Simulation summary

GW (G0W0 from PBE) predicts that hexagonal Ba2H3NO6 [P-62m] (in the Sr2H3NO6 lattice) has a calculated band gap of 5.15 eV.

EAM (force field) gives rhombohedral Co3Pt3Cu2 [R3m] an elastic tensor component C44 of 49.06 GPa.

PBE+D3(BJ) gives hexagonal ordered InSe0.5S0.5 [P-6m2] an average volume per atom of 27.8 Å³/atom.

GW (G0W0 from PBE) predicts that 2H-tungsten diselenide (biaxial ε_∥ = -1.2%, (0001) plane) (remark: doubtful) has a calculated band gap of 1.39 eV. In the lab, WSe2 (P63/mmc) shows a band gap of 1.2 eV (n-type).

r²SCAN predicts that monoclinic Li2GaAlO4 [C2/m] (biaxial ε_∥ = +2%, (001) plane) has an energy difference ΔE with respect to the unstrained lattice of 5.788 meV per atom and a mean in-plane stress (negative in compression) of 5.386 GPa.

RPBE predicts that cubic ZrSn3C4 [P-43m] (under uniaxial strain of +0.5% in the [001] direction) (remark: doubtful: it includes the strain energy of another functional's geometry) has an energy difference ΔE with respect to the unstrained lattice of -0.719 meV per atom.

PBE+D3 gives rock-salt sodium chloride a low-frequency dielectric constant of 6.7. Measurements on NaCl (Fm-3m) find a static permittivity of 5.62 (rock-salt).

PET-OMat-S (machine-learned potential) gives NaScZn4As4 [P2/m] an incompressibility of 59 GPa.

GGA-PBE predicts that rhombohedral magnesium sulfide [R3m] has a density ρ of 2.030 g/cm3, a ⟨d_NN⟩ of 2.463 angstrom, a lattice constant a of 4.038 angstrom, a unit-cell parameter c of 68.55 angstrom and a mean Mg-site bond distance (CN = 4) of 2.465 angstrom. Experiment gives MgS (Fm-3m) a density of 2.68 g/cm³ (pycnometry).

optB88-vdW gives Sr2HfSnO6 [Fm-3m] (at 4.5 GPa) an electron effective mass m* of 0.36 m₀.

GGA-PBEsol gives tetragonal Mn3Fe3Ni4 [P4/mmm] (under uniaxial strain of +3.6% in the [110] direction, other dimensions fixed) (remark: doubtful) an electronic density of states near the Fermi level (within about 0.2 eV) of 1.193 states/eV per atom, a spin polarization P close to the Fermi level of 30.82 %, a maximum local spin moment of 2.552 Bohr magnetons, an energy difference ΔE with respect to the unstrained lattice of 12.41 meV per atom and a uniaxial stress (+ tensile, − compressive) of 9.806 GPa.

GGA-PBEsol predicts that hexagonal beryllium [P6_3/mmc] has a lowest zone-center optical phonon frequency (negative if imaginary) of 473.7 cm^-1.

PBE+D3(BJ) gives rhombohedral Hf2TiSe6 [R-3] (under uniaxial strain of +2.4% in the [11-20] direction, other dimensions fixed) a ⟨d_NN⟩ of 2.603 angstrom, a shortest Ti–X distance (X in the first shell) of 2.583 angstrom and a distance from titanium to the furthest atom in its first coordination sphere of 2.599 angstrom.

r²SCAN predicts that Lu3Sc5Se [P-62m] (on the lattice of Lu3Sc5Te) has a ⟨d_NN⟩ of 3.061 angstrom and a mean Se-site bond distance (CN = 11) of 3.162 angstrom.

GGA-PBE gives rhombohedral Hf2ZrNbO8 [R3m] a calculated band gap of 0.00 eV.

GGA-PBEsol predicts that cubic Ba2ZrTiO6 [Fm-3m] (biaxial ε_∥ = +2%, (001) plane) has a lowest zone-center optical phonon frequency (negative if imaginary) of -108.8 cm^-1.

GGA-PBE gives triclinic Sc8InGaAl2N12 [P-1] (-4.5% biaxial (001) strain at constant perpendicular cell length) an energy difference ΔE with respect to the unstrained lattice of 80.11 meV per atom and a mean in-plane stress (negative in compression) of -28.65 GPa.

DFT-LDA gives orthorhombic AlB3N2As2 [Pmm2] an electron effective mass m* of 0.46 m₀.

PET-OMat-S (machine-learned potential) predicts that Ti3Pt3Ge2Si [P3m1] (+1% biaxial strain in the (0001) plane) has an average volume per atom of 17.8 Å³/atom.

non-SCC DFTB (tight binding) predicts that hexagonal silica [P6_222] (+2% biaxial (10-10) strain at constant perpendicular cell length) has an energy difference ΔE with respect to the unstrained lattice of 10.80 meV per atom and a mean in-plane stress (negative in compression) of 6.423 GPa.

GGA-PBEsol gives monoclinic TaVO5 [Cm] (under uniaxial strain of +3% in the [100] direction) (remark: doubtful) an electron effective mass m* of 3.48 m₀.

PBE+D3(BJ) predicts that hexagonal ordered W0.25Mo0.75S2 [P-6m2] has an average volume per atom of 17.3 Å³/atom.

GGA-PBEsol predicts that ilmenite-type lithium niobate [R-3] (at 12 GPa) has a lattice constant a of 5.069 angstrom, a unit-cell parameter c of 13.32 angstrom, a density ρ of 4.970 g/cm3, a ⟨d_NN⟩ of 1.899 angstrom, a shortest O–X distance (X in the first shell) of 1.873 angstrom and a distance from oxygen to the furthest atom in its first coordination sphere of 2.121 angstrom. When LiNbO3 (R-3) at ambient pressure is measured, a = 5.212, c = 14.356 Å (powder, Powder X-ray Rietveld refinement). When LiNbO3 (ilmenite, R3c) at ambient pressure is measured, the density is 4.628 g/cm³ (single crystal).

r²SCAN+rVV10 gives monoclinic TaWMo2Se8 [Cm] (under uniaxial strain of +2.25% in the [010] direction) an average volume per atom of 21.3 Å³/atom.

PET-OMat-S (machine-learned potential) gives TaNbAl6 [C2/m] a formation energy per atom of -0.37 eV/atom.

PET-OMat-S (machine-learned potential) predicts that hexagonal SnVS2Se2 [P-6m2] (remark: doubtful: it includes the strain energy of another functional's geometry) has a formation energy per atom of -0.29 eV/atom.

WC predicts that Ti2Ni2GeSi [P21/m] (-1% biaxial strain in the (010) plane) (remark: doubtful: the average over energy may be far from the value at the Fermi level itself, and can even change the other way) has an electronic density of states near the Fermi level (within about 0.4 eV) of 0.558 states/eV per atom.

r²SCAN predicts that B2 RhAl [Pm-3m] has an electronic density of states near the Fermi level (within about 0.2 eV) of 0.242 states/eV per atom, a ⟨v_F⟩ of 6.126 10⁵ m/s and a melting point of 2667 K. In experiments on it, the melting point is 2333 K (phase-diagram study by thermal analysis).

r²SCAN predicts that orthorhombic ordered Ta0.75Nb0.25Ru [Pmmm] has a distance from niobium to the furthest atom in its first coordination sphere of 3.404 angstrom.

DFT-LDA gives hexagonal SbTaP2I2 [P-6m2] (at 1 GPa) an average volume per atom of 25.3 Å³/atom.

MACE-MPA-0 (machine-learned potential) predicts that tetragonal Sr2CaTi2O7 [I4mm] has a formation energy per atom of -3.24 eV/atom.

DFT-LDA predicts that γ-copper(I) iodide has a harmonic mean of the directional hole effective masses of 0.383 m₀. Measurements on it find a hole mass of 1.4 m_e (from emission band temperature shift, exciton-electron collision emission).